Computed values

r2SCAN gives bismuth gallium oxide (BiGaO2) (R-3m) an E_form of -1.37 eV atom⁻¹.
r²SCANh predicts that K2CdGeSe2S2 (Fmm2) (remark: without LO-TO splitting) has a highest Γ-point phonon frequency of 371 cm-1.
Boltzmann equation in r²SCAN+U gives Cu8ZnCoTa6O24 (R-3) a proportion of κ_lat due to intermode phonon tunnelling at 300 K (Boltzmann transport, r²SCAN+U) of 40.20 % and a mean fractional phonon linewidth ⟨Γ/ω⟩ at T = 300 K from r²SCAN+U of 3.9 %.
r2SCAN gives ordered Ba0.5Ca1.5ScTaO6 (Pn-3) a magnetic moment per atom of 0.00 μB per atom.
r2SCAN gives the Mn-Be compound MnBe2 (Fd-3m) an E_form of -0.24 eV atom⁻¹.
r2SCAN gives the Fe-Ni compound FeNi3 (P6_3/mmc) a bulk modulus of 212 GPa.
HSE06 gives strontium lead selenide (SrPbSe2) (I4_1/amd) a computed minimum direct energy gap of 2.04 eV and a computed band gap in the presence of spin-orbit coupling of 1.37 eV.
PBEsol predicts that Os4GeSi3 (P4/mmm) has a ρ of 14.73 g/cm3, a decomposition energy (negative if stable) of 62 meV/atom and a total DOS at the Fermi energy of 0.18 per eV per atom.
r²SCAN+U predicts that Ba4SrFeRu2O12 (P4) (remark: the magnetic order is undecided) has a magnetic moment per atom of 0.00 μB per atom.
HSE06 predicts that Ga2Te5 (I4/m) has a computed band gap of 1.51 eV. As measured, Ga2Te5 (I4/m) has a smallest direct gap of 1.36 eV (film, optical absorption corrected for scattering).
DD-RSH-CAM with spin-orbit coupling gives LiGa2AsSe2 (I-4m2) a computed band gap of 2.15 eV.
r²SCAN+rVV10 gives a (211)-oriented ordered In0.5Al0.5P surface (I-42d) a surface energy per unit area of 1.20 J m⁻².
r²SCAN+U predicts that calcium thorium vanadium oxide (CaThV2O8) (I-4m2) has a 4-phonon to total scattering rate ratio τ_4ph⁻¹/τ_tot⁻¹ for heat-carrying modes (phonon BTE, r2SCAN+U, 300 K) of 6.6 %.
r2SCAN predicts that the (110) face of protactinium osmium boride (PaOs3B) (Pm-3m) has a vacuum work function of 4.46 eV.
r²SCAN+rVV10 gives Ti(TeO3)2 (P2_1/c) a ρ of 4.52 g/cm3, a decomposition energy (negative if stable) of 48 meV/atom and a cohesive energy E_c of 4.83 eV atom⁻¹.
r²SCAN+U gives CuBe2AlO4 (P-3m1) a computed band gap of 3.18 eV.